Computed values

[DD-RSH-CAM with spin-orbit coupling] Rb2AgVSe4 [Fddd]: theoretical energy band gap = 2.68 eV
[HSEsol] In2GeTe4 [I-4], no spin: theoretical energy band gap = 0.87 eV
[evGW0] AgHg2AlTe4 [I-42m]: theoretical energy band gap = 1.08 eV
[r2SCAN+rVV10] luzonite-type In3GaAs4 [P-43m]: theoretical energy band gap = 0.26 eV [experiment: In3GaAs4 (alloy, F-43m): band gap 0.57 eV (13 K, photoluminescence)]